Experiment gives NbIr (P4/mmm) a volume of 15.65 Å³/atom (diffraction).
Task: estimate the SevenNet-0 (machine-learned potential) result for NbIr (space group Pmma).
Answer: V/N 16.2 Å³/atom

Task: estimate the DFT (PBEsol) result for Na₄ICl₃ (space group #221).
Answer: VRH shear modulus G 12.43 GPa, VRH Young's modulus 31.39 GPa, highest phonon frequency at q = 0 for the cell used in the calculation 231.6 cm⁻¹, energy relative to the composition-weighted average of NaCl and NaI in their Fm3̄m forms 54.31 meV per atom, isotropic Poisson ratio (VRH) 0.262 and longitudinal acoustic velocity (polycrystalline average) 3.804 km s⁻¹

Q: What does DFT (PBEsol) give for antifluorite Na₂Se (space group #225) (1 GPa) (remark: doubtful)?
A: The hole effective mass (harmonic mean over directions) is 0.727 m_e.

Q: What does DFT (PBEsol) give for cubic antiperovskite Ca₃NBi?
A: The hole effective mass (harmonic mean over directions) is 0.105 m_e, the VRH shear modulus G is 50.79 GPa, the VRH Young's modulus is 118.3 GPa, the elastic stiffness constant C11 is 125.6 GPa and the elastic stiffness constant C12 is 25.57 GPa.

Task: estimate the GFN1-xTB (tight binding) result for TiSi3C4 (space group P-4m2) (remark: without LO-TO splitting).
Answer: top zone-centre optical mode 767 cm⁻¹

Q: What does DFT (PBEsol) give for CaCd₂Sb₂ (space group #164)?
A: The VRH shear modulus G is 19.56 GPa, the VRH Young's modulus is 51.24 GPa, the elastic stiffness constant C11 is 82.30 GPa, the elastic stiffness constant C12 is 34.54 GPa, the elastic stiffness constant C13 is 25.92 GPa and the elastic stiffness constant C33 is 69.82 GPa.

Task: estimate the PW91 result for ScGaAl₂N₄ (space group #111) ((001) in-plane biaxial strain of +3.6%) (remark: without LO-TO splitting).
Answer: top zone-centre optical mode 673 cm⁻¹

Task: estimate the WC result for CdPbSe₂ (space group #115).
Answer: me* 0.29 m_e

Task: estimate the DFT (PBEsol) result for TiMoCu₂ (space group #187) (in the unit cell of TiTaCu₂).
Answer: density of states N(E) averaged over approximately EF ± 0.2 eV 1.048 states/eV per atom, intraband plasma frequency ωp (isotropic average) 4.710 eV, unscreened plasma energy in the basal plane 4.871 eV, c-axis Drude plasma frequency 4.373 eV, product of resistivity and electron mean free path, averaged over directions 8.393 10⁻¹⁶ Ω m² and ρλ perpendicular to the c-axis 7.828 10⁻¹⁶ Ω m²

Q: What does DFT (PBEsol) give for MgGeN₂ (space group #156) ((0001) in-plane biaxial strain of +1.5%)?
A: The strain along the (0001) plane normal is -0.736 %.

Task: estimate the DFT (PBEsol) result for ZnTe (space group F-43m) (+0.5% biaxial strain in the (001) plane) (remark: doubtful).
Answer: direction-averaged in-plane stress σip (positive for tension) 0.216 GPa

Task: estimate the HSE06 hybrid DFT result for half-Heusler HfNiSi (8 GPa).
Answer: calculated energy band gap 0.98 eV

Q: What does DFT-LDA give for HfZrV2N4 (space group P4/mmm)?
A: The calculated energy band gap is 0.00 eV.

Task: estimate the DFT (PBEsol) result for GaAl₃N₄ (space group #115) (+2% axial strain in the [001] direction) (remark: without LO-TO splitting).
Answer: top zone-centre optical mode 818 cm⁻¹

Task: estimate the BLYP result for 3R-CuInO₂.
Answer: elastic stiffness constant C44 17.86 GPa, isotropic Poisson ratio (VRH) 0.356, longitudinal acoustic velocity (polycrystalline average) 5.100 km s⁻¹, S-wave velocity of the polycrystalline material 2.414 km s⁻¹ and Debye temperature ΘD from the average sound velocity 327.5 K

Task: estimate the PET-OMat-S (machine-learned potential) result for BeZnS2 (space group P-4m2).
Answer: elastic stiffness constant C44 58.33 GPa, isotropic Poisson ratio (VRH) 0.261, longitudinal acoustic velocity (polycrystalline average) 6.480 km s⁻¹, S-wave velocity of the polycrystalline material 3.687 km s⁻¹ and Debye temperature ΘD from the average sound velocity 472.7 K